First-principles data

InGa2N2Sb [P3m1] / DFT-PBEsol / volume per atom: 17 Å³/atom
NaAgBr2 [P4/mmm, No. 123] / DFT-PBEsol / formation energy per atom: -1.0 eV/atom
GeSi4C4Sn [Imm2, No. 44], (001)-plane biaxial strain: +1.5% / DFT-PBEsol / half-trace of the in-plane stress tensor (compression negative): 3.550 GPa
MgCd3 [P-6m2] / DFT-PBE (remark: doubtful) / Fermi velocity averaged over the Fermi surface: 10.45 10⁵ m/s
AgYO2 [P63/mmc, No. 194], (11-20)-plane biaxial strain: -1% / DFT-PBEsol / volume per atom: 16 Å³/atom
ScNbN2O [Cmmm, No. 65], +2% uniaxial strain parallel to [010] / PET-OMAD-S (machine-learned potential) / volume per atom: 16 Å³/atom
disilicon dinitride oxide (Si2N2O) [Cmc21, No. 36] / DFT-PBE / directional harmonic mean hole mass ⟨1/m_h*⟩⁻¹: 2.348 m_0
In3Ga3P4Sb2 [Cm, No. 8] / DFT-PBEsol / volume per atom: 25 Å³/atom
HfZr2SiO8 [Cm, No. 8] / WC / volume per atom: 13 Å³/atom
AgCuHgI4 [P222, No. 16] / SevenNet-l3i5 (machine-learned potential) / volume per atom: 38 Å³/atom
potassium iodide (KI) [Cmcm, No. 63] / HSE06@PBE / calculated minimum vertical band gap: 4.675 eV [experiment: KI (rocksalt, Fm-3m): band gap = 6.2 eV]
ordered Mo3Al0.5Ga0.5 [Pm-3, No. 200] / SCAN / average DOS within approximately ±0.2 eV of the Fermi level: 0.457 states/eV per atom
Pd3Au3Sn2 [Pmm2, No. 25] / SevenNet-l3i5 (machine-learned potential) / volume per atom: 18 Å³/atom
CdI2-type manganese(II) iodide, pressurized to 8 GPa / DFT (LDA) (remark: not the ground state) / net magnetic moment μ: 1.6 μ_B/atom
KNbV2O8 [R-3, No. 148] / DFT (r2SCAN) / net magnetic moment μ: 0.0 μ_B/atom
NaSn2AsBr2 [P-6m2] / DFT-PBEsol / volume per atom: 28 Å³/atom